Q: What does r²SCAN give for SmCo2Ge2 (I4/mmm) (remark: 4f moments left out)?
A: The largest atomic magnetic moment is 1.02 μ_B, the magnetisation μ0M is 0.00 T, the magnitude of the spin polarisation of the Fermi-level density of states is 0.00 % and the energy change from FM to the most stable non-FM ordering is -48 meV per magnetic atom.

Task: estimate the r2SCAN+rVV10 result for Li7O2Cl3 (I4/mmm).
Answer: bulk modulus 51 GPa

Q: What does r2SCAN+rVV10 give for the (0 0 1) surface plane of AgBiS2 (Pnma)?
A: The specific surface energy is 0.38 J m-2.

Q: What does r²SCAN give for wolframite-type GaTaO4?
A: The E_form is -2.68 eV per atom.

Task: estimate the r2SCAN+rVV10 result for Li3B4N4 (Immm).
Answer: E_form -1.03 eV per atom

Task: estimate the r²SCAN result for the (10-11) surface plane of CaAl2SiN4 (P3121) (remark: may be polar).
Answer: specific surface energy 2.42 J m-2

Q: What does HSE give for MgBe2P2 (P-3m1)?
A: The calculated band gap is 1.29 eV.

Q: What does HSE give for CsLi4AlAs2S (Ibam)?
A: The calculated direct band gap is 2.17 eV and the calculated electronic band gap Eg with SOC included is 2.09 eV.

Q: What does HSE give for RaCO3 (Pbcm)?
A: The calculated direct band gap is 6.14 eV.

Q: What does r²SCAN give for CaLu2Rh2GeSi2 (Cmc21)?
A: The shear modulus of elasticity is 65 GPa and the Young's modulus is 161 GPa.

Task: estimate the GGA-PBEsol result for Zr7AgGa2 (P4/mmm).
Answer: E_form -0.33 eV per atom

When AlF3 (R-3c) is measured, the volume is 10.92 Å³/atom (diffraction).
Task: estimate the r2SCAN0 result for ReO3-type AlF3.
Answer: mean atomic volume 11.4 Å^3/atom

Task: estimate the HSE result for TlSmMo2O8 (P4/nnc) (remark: 4f levels left out).
Answer: calculated direct band gap 4.58 eV

Task: estimate the r²SCAN result for the (1 1 -1) surface plane of SrHgCd2GeS6 (Cc).
Answer: specific surface energy 0.39 J m-2

Q: What does r²SCAN give for Sc4AlN2Cl (P63/mmc)?
A: The E_form is -1.54 eV per atom.

Task: estimate the r²SCAN result for double perovskite Ba2NiMoO6 (Fm-3m).
Answer: bulk modulus 144 GPa